First-principles data

compound  symmetry  system  functional  result  experimental value
SiSn  P6_3mc, no. 186  -  PBEsol  GH 38.44 GPa; polycrystalline Young's modulus (Hill) 95.66 GPa; elastic stiffness c11 119.8 GPa; elastic stiffness c12 38.64 GPa; elastic stiffness c13 26.80 GPa; elastic stiffness c33 137.3 GPa  -
MnFeP2  Pmn21  -  PBEsol  heat of formation -0.7 eV/atom  -
Al4Se3S  P3m1, no. 156  +1.6% biaxial strain in the (0001) plane  LDA (VWN)  computed lowest direct band-gap energy E_dir 1.632 eV  -
Nb3IrSi4  Pm, no. 6  -  PBEsol  computed electronic band gap 0.0 eV  -
MnFeNiO4  Imma, no. 74  -  PBEsol  unit-cell parameter a 5.824 Å; lattice parameter b 5.825 Å; c lattice constant 8.132 Å; density 5.622 g/cm3; nearest-neighbor distance averaged over all atoms 1.909 Å; shortest Fe nearest-neighbour distance 1.878 Å  -
delta′-NbN  -  at 20 GPa  PBE  computed electronic band gap 0.0 eV  NbN (Fm-3m) at ambient pressure: band gap = 0 eV (a metal, no gap)
CeRu2Si2  I4/mmm, no. 139  -2% biaxial strain in the (100) plane  PBE  magnetic moment per atom 0.0 μB/atom  -
hawleyite (CdS)  -  at 3 GPa  Stillinger-Weber (force field)  enthalpy relative to the wurtzite phase 0.000 meV atom⁻¹  -
Hf2CO2  I-4m2, no. 119  at 3 GPa  LDA  volume per atom 13 Å³/atom  -
Fe2STe  -  nanosheet, +4.8% uniaxial strain in its plane, at right angles to a shortest lattice vector  PBEsol  density of states N(E) averaged over approximately EF ± 0.2 eV 0.668 states/eV per atom  -
Mg2SnSe6Te  -  nanosheet  PBE+D3(BJ)  E_vac − E_VBM 5.6 eV  -
Sr2RuNbO6  I4/m, no. 87  -0.5% biaxial strain in the (001) plane  MACE-MPA-0 (machine-learned potential)  volume per atom 13 Å³/atom  -
Al4SnO8  C2/m  -0.75% biaxial strain in the (001) plane  PBEsol  unit-cell parameter a 11.58 Å; lattice parameter b 2.986 Å; c lattice constant 9.403 Å; density 4.309 g/cm3; nearest-neighbor distance averaged over all atoms 1.822 Å; shortest Al nearest-neighbour distance 1.755 Å  -
cinnabar HgTe  -  -  PET-MAD-S 1.6 (machine-learned potential)  bulk modulus B0 15 GPa  HgTe (zincblende, F-43m): bulk modulus = 42.3 GPa
Pb3ZrTi2O9  Pmm2, no. 25  +1% biaxial strain in the (001) plane, other dimensions held  PBEsol  computed electronic band gap 2.1 eV  -
ZrHf3O8  Cmmm, no. 65  +1.8% shear strain between [001] and [100]  PBE  computed lowest direct band-gap energy E_dir 3.731 eV  -